Simulation summary

When Bi2SbTe3 (P-3m1) (-2.4% biaxial strain in the (0001) plane) is calculated with GGA-PBEsol, the average volume per atom is 31.5 Å3/atom.

We ran WC on HfMnV (Imma) (ε_[001] = -1%, uniaxial) and found that its average volume per atom is 14.7 Å3/atom.

We ran PW91 on InAlPSb (P3m1) (+2% biaxial strain in the (10-10) plane) and found that its average volume per atom is 29.1 Å3/atom.

We ran rVV10 on HfPtS4 (P2/m) and found that its average volume per atom is 21.1 Å3/atom.

When ordered HfSn0.5Si0.25Ge0.25O4 (Pmmm) is calculated with GGA-PBE, the average volume per atom is 11.8 Å3/atom.

We ran GGA-PBE on Ge3Nb5 (I4/mcm) and found that its average volume per atom is 17.0 Å3/atom.

In experiments on ZnSO4 (Pnma), the volume is 11.48 Å³/atom (diffraction). We ran GGA-PBE on ZnSO4 (F-43m) and found that its average volume per atom is 20.3 Å3/atom.

Experiment gives unstrained BaSnO3 (Pm-3m) a volume of 13.87 Å³/atom (diffraction). We ran r²SCAN+D3(BJ) on cubic BaSnO3 (Pm-3m) (+2% biaxial strain in the (111) plane) and found that its average volume per atom is 14.5 Å3/atom.